Simulation summary

magnesium metagermanate (space group P21/m), (001) biaxial strain, ε = +2.4% | HSE06+D3 | calculated band gap: 5.01 eV; vs expt.: unstrained MgGeO3 (Pbca): optical gap = 5.68 eV (polycrystal, 295 K, diffuse reflectance)
VW3 (space group Immm) | DFT-r2SCAN | calculated band gap: 0.00 eV
BaC2 (space group C2/m), on the lattice of CaC2 | DD-r2SCANH (remark: doubtful: a control may not isolate what it is meant to, or may not be quite as described) | calculated band gap: 2.79 eV
tellurium trioxide (space group R-3c), biaxially strained by -3% in the (0001) plane, cell otherwise fixed | SOGGA11-X | calculated band gap: 5.62 eV; vs expt.: unstrained TeO3 (VF3-type rhombohedral (phase I, beta-TeO3), R-3c): band gap = 3.25 eV (powder)
PtPd5As (space group P4/mmm) | DFT-PBEsol | calculated band gap: 0.00 eV
AgCu4Li5 (space group Cmmm), -1.5% [100] uniaxial strain | DFT-r2SCAN | calculated band gap: 0.00 eV
CdCu2HfSe2Te2 (space group Fmm2), (001) biaxial strain, ε = -0.5% | GLLB-SC | calculated band gap: 1.55 eV
ordered Ba0.5Ca0.5AgSn (space group C2) | MS2 | calculated band gap: 0.00 eV
ordered In0.25Ga0.75As (space group Pmm2), (010) biaxial strain, ε = -0.5% | DFT-HSE06 | calculated band gap: 0.92 eV; vs expt.: In0.25Ga0.75As (alloy, F-43m): band gap = 1.18 eV (film, strained on GaAs, optical measurement)
ordered Ge0.5Si0.5C (space group P-4m2), at p = 8 GPa | evGW0@PBEsol | calculated band gap: 2.31 eV
K2O (space group P42/mnm) | ωB97X | calculated band gap: 6.20 eV
magnesite (MgCO3) (space group R-3c), -4.5% uniaxial strain along [1-100] | ωB97X | calculated band gap: 12.54 eV